Simulation summary

MnP-type PdSi in Pnma
functional: WC
density of states within about 0.2 eV of the Fermi level: 0.249 states/eV per atom

trigonal Ga3AsSb2 in P3m1
functional: r²SCAN+D4
remark: doubtful
density of states within about 0.2 eV of the Fermi level: 0.022 states/eV per atom

rhombohedral Li3Ga2 intermetallic in R-3m, (0001) surface plane, 4.6 Å slab
functional: DFT-PBEsol
density of states within about 0.2 eV of the Fermi level: 0.545 states/eV per atom

Pd2AuSn2 in P3m1
functional: DFT-PBEsol
density of states within about 0.2 eV of the Fermi level: 0.335 states/eV per atom

hexagonal tantalum nitride TaN in P63/mmc, (10-10) surface plane, 10.2 Å slab
functional: AM05
density of states within about 0.2 eV of the Fermi level: 0.417 states/eV per atom

monoclinic TaMoSe2S2 in Cm
functional: PBE+D3(BJ)
density of states within about 0.2 eV of the Fermi level: 0.503 states/eV per atom

sudburyite (PdSb) in P63/mmc, (11-20) surface plane, 12.3 Å slab
functional: DFT-PBE
density of states within about 0.2 eV of the Fermi level: 0.520 states/eV per atom

orthorhombic tungsten titanium oxide WTiO4 in Cmmm, (010) surface plane, 3.5 Å slab
functional: vdW-DF-C09
density of states within about 0.2 eV of the Fermi level: 0.743 states/eV per atom

CuInTe2 in C2/m, (010) surface, 8.3 Å film
functional: DFT-PBE
density of states within about 0.2 eV of the Fermi level: 0.544 states/eV per atom

trigonal cobalt iodide CoI2 in P-3m1, 2D sheet, thickness of 2 layers
functional: DFT (LDA)
density of states within about 0.2 eV of the Fermi level: 1.494 states/eV per atom
spin polarisation near the Fermi level: 32.56 %
largest spin moment on one atom: 1.110 μB

MnCu in R-3m, (10-10) surface, 4.2 Å film
functional: DFT-PBEsol
remark: doubtful
density of states within about 0.2 eV of the Fermi level: 1.337 states/eV per atom

gamma-TiCu in P4/nmm, (100) surface, 4.7 Å film
functional: DFT-PBE
density of states within about 0.2 eV of the Fermi level: 1.163 states/eV per atom

hexagonal AuCuSn2 intermetallic in P-6m2
functional: DFT-PBEsol
density of states within about 0.2 eV of the Fermi level: 0.340 states/eV per atom
shear modulus (Hill average): 30.26 GPa
Young's modulus (Hill average): 81.82 GPa
elastic constant C11: 121.5 GPa
elastic constant C12: 88.54 GPa
elastic constant C13: 60.13 GPa

tetragonal Th2Al intermetallic in I4/mcm, (101) surface plane, 13.5 Å slab
functional: r²SCAN+SOC
density of states within about 0.2 eV of the Fermi level: 1.079 states/eV per atom

monoclinic ordered Hf0.5Ti0.5Si2 in P2/c, (001) surface plane, 9.0 Å slab
functional: DFT-PBEsol
density of states within about 0.2 eV of the Fermi level: 0.481 states/eV per atom

1T-TiTe2 in P-3m1, sheet, 4 layers
functional: PBEsol+D3(BJ)-ATM
density of states within about 0.2 eV of the Fermi level: 0.494 states/eV per atom

Fe2P-type Pd2Ge, (10-10) surface plane, 5.8 Å slab
functional: DFT-PBE
remark: doubtful
density of states within about 0.2 eV of the Fermi level: 0.318 states/eV per atom

tetragonal lanthanum iridium germanide LaIrGe3 in I4mm, (100) surface plane, 6.6 Å slab
functional: DFT-PBEsol
remark: doubtful
density of states within about 0.2 eV of the Fermi level: 0.348 states/eV per atom

orthorhombic WP, (100) surface plane, 11.4 Å slab
functional: DFT-PBEsol
density of states within about 0.2 eV of the Fermi level: 0.463 states/eV per atom

W3Mo4 in C2/m
functional: DFT-r2SCAN
density of states within about 0.2 eV of the Fermi level: 0.505 states/eV per atom

rock-salt NbC, (001) surface plane, 11.2 Å slab
functional: DFT-PBEsol
density of states within about 0.2 eV of the Fermi level: 0.376 states/eV per atom

TiSi in Cmmm, (100) surface, 5.4 Å film
functional: DFT-PBEsol
density of states within about 0.2 eV of the Fermi level: 0.892 states/eV per atom

L12 Pd3Fe in Pm-3m
functional: DFT-PBE
density of states within about 0.2 eV of the Fermi level: 0.851 states/eV per atom
mean Fermi velocity: 3.099 10⁵ m/s
spin polarisation near the Fermi level: -46.78 %
largest spin moment on one atom: 3.292 μB
experimental value: ordered moment = 2.73 μB (ordered AuCu3 type, for Fe)

trigonal platinum nickel silicide PtNiSi in P3m1
functional: DFT-PBE
density of states within about 0.2 eV of the Fermi level: 0.395 states/eV per atom
shear modulus (Hill average): 58.09 GPa
Young's modulus (Hill average): 156.1 GPa
elastic constant C11: 285.4 GPa
elastic constant C12: 152.5 GPa
elastic constant C13: 129.1 GPa